Calculated properties

MACE-MPA-0 (machine-learned potential) run on tetragonal Fe2Pd intermetallic (I4/mmm) finished: atomic volume = 13.4 Å³/atom
SevenNet-l3i5 (machine-learned potential) run on monoclinic NiPt7Ge4Si4 (Pm), +0.5% (001) biaxial strain finished: atomic volume = 15.8 Å³/atom
DFT-r2SCAN run on LaNiSi2 (Cmcm) finished: atomic volume = 18.1 Å³/atom
PET-MAD-S 1.6 (machine-learned potential) run on YN (P4/nmm) finished: atomic volume = 15.8 Å³/atom [observed: YN (Fm-3m): volume 14.50 Å³/atom (diffraction)]
PET-OMat-S (machine-learned potential) run on orthorhombic calcium magnesium boride (CaMgB8) (Pmn21), -1% (001) biaxial strain finished: atomic volume = 9.3 Å³/atom
DFT-PBEsol run on trigonal Sn3SiGe4 (P3m1) finished: atomic volume = 26.7 Å³/atom
DFT-PBE run on monoclinic NbTa3N4O4 (Cm), -1% (100) biaxial strain finished: atomic volume = 13.6 Å³/atom
PBE+U run on monoclinic GdRbSiS4 (P21) finished: atomic volume = 27.0 Å³/atom
RPBE run on orthorhombic rubidium arsenide (RbAs) (P212121), external pressure of 3 GPa finished: atomic volume = 33.7 Å³/atom [observed: RbAs (P212121) at ambient pressure: volume 34.27 Å³/atom (diffraction)]
DFT-r2SCAN run on CdZnSSe (P3m1), -2.4% uniaxial strain along [0001] finished: atomic volume = 23.7 Å³/atom
PET-MAD-S 1.6 (machine-learned potential) run on orthorhombic In3GaP3Bi (Pmm2) finished: atomic volume = 26.7 Å³/atom
PBE+D3(BJ) run on NbMoS2Se2 (P3m1) finished: atomic volume = 19.2 Å³/atom